Simulation summary

formula & space group & system & functional & remark & result & experiment \\
\hline
AlN₂Sc & R3̄m, No. 166 & -2.4% [112̄0] uniaxial strain & DFT (PBEsol) & - & ΔE vs. the undeformed cell 7.701 meV per atom; axial stress under uniaxial loading (tensile positive) -10.61 GPa & - \\
H₆NaRuY & F4̄3m, No. 216 & - & r2SCAN meta-GGA & without LO-TO splitting & maximum zone-center phonon frequency (no LO-TO splitting) 1893 cm^-1 & - \\
SrO₂ (strontium dioxide) & Cmcm, No. 63 & under biaxial strain of +1% in the (001) plane & r²SCAN+D3(BJ) & - & calculated electronic band gap 3.00 eV & - \\
tetragonal zircon bismuth vanadium tetraoxide & I4₁/amd, No. 141 & +1.6% [100] uniaxial strain & PBE0 & without LO-TO splitting & maximum zone-center phonon frequency (no LO-TO splitting) 901 cm^-1 & unstrained BiVO4 (I41/amd): highest zone-centre phonon = 858 cm⁻¹ (Raman) \\